monoclinic Ge2 Hf1 Si2 Ti1(100) surface [C2, #5], 6.6 Å slab / r2SCAN (remark: doubtful: it includes the strain energy of another functional's geometry) / specific surface energy: 1.66 J m-2
monoclinic Pt1 S4 Sn1 [P2/m, #10] / rev-vdW-DF2 / E$_f$: -0.52 eV/atom
MnP-type PtGe(100) surface, 8.7 Å slab / PBE / electron work function: 4.80 eV
orthorhombic Mo2 S3 Se1 [Pmn2$_1$, #31], substitutional P impurity at the S site (P$_{S}$) (site 3 of 3), P doping level: 8.33% / PW91 / computed maximum bandgap in the neighbourhood of the Fermi energy: 0.446 eV / computed energy gap between occupied and unoccupied states: 0.000 eV [observed: Mo2 S3 Se1 (alloy, P63/mmc): optical gap 1.79 eV (1 layer, photoluminescence)]
L12 LaPd$_3$(111) surface [Pm$\bar{3}$m, #221], 9.6 Å slab / PBEsol / average distance from each atom to its closest neighbor: 2.855 Å / vertical distance between the film's topmost and bottommost nuclei: 7.525 Å / shortest interatomic distance: 2.833 Å
rhombohedral Ce1 H4 La1 [R$\bar{3}$m, #166], neutral antisite Ce on the La sublattice (Ce$_{La}$), simulation box of 24 atoms / PBEsol (remark: doubtful) / mean density of states in a window of roughly ±0.4 eV centred on E$_F$: 1.309 states/eV per atom / spin polarization around the Fermi energy: 62.71 %
trigonal Cd2 Se1 Te1(11$\bar{2}$0) surface [P3m1, #156], 9.1 Å slab / PBEsol / ionization potential: 5.62 eV
SrCaCd2Br8, sheet / r²SCAN+D4 / ionization potential: 7.80 eV
PbSe [Cmcm], sheet, 4 layers / PBE0@PBE / electron affinity χ: 3.15 eV [observed: PbSe (Fm-3m): electron affinity 4.2 eV]
PtNiGe2 [Pmn21], (100) surface, 5.4 Å film / WC / mean density of states in a window of roughly ±0.4 eV centred on E$_F$: 0.521 states/eV per atom
tetragonal B1 W2 [I4/mcm, #140] / PET-MAD-S 1.6 (machine-learned potential) / average volume per atom: 12.3 A^3/atom [observed: volume 12.26 Å³/atom (diffraction)]
half-Heusler YAuSn [F-43m], (110) surface, 4.7 Å film / PBE / electron affinity χ: 3.48 eV
moissanite-6H (SiC), substitutional Sb impurity at the Si site (Sb$_{Si}$) (site 2 of 3), on 1 of 24 sublattice sites / vdW-DF2 (remark: doubtful) / total spin magnetic moment of the cell: 0.382 μB / largest atomic spin magnetic moment: 0.041 μB
orthorhombic Mg1 Te4 Zn3 [Pmm2, #25], substitutional Cd impurity at the Zn site (Cd$_{Zn}$) (site 2 of 2), on 1 of 12 sublattice sites / MACE-MPA-0 (machine-learned potential) / substitutional energy: 0.07 eV
tetragonal Ge2 N4 Sn1 [I$\bar{4}$2d, #122] / PBEsol (remark: doubtful) / m$_h$* (harmonic average over directions): 1.979 m_0
AlB2-type TiB$_2$(11$\bar{2}$0) surface [P6/mmm, #191], 10.6 Å slab / PBEsol / mean density of states in a window of roughly ±0.2 eV centred on E$_F$: 0.452 states/eV per atom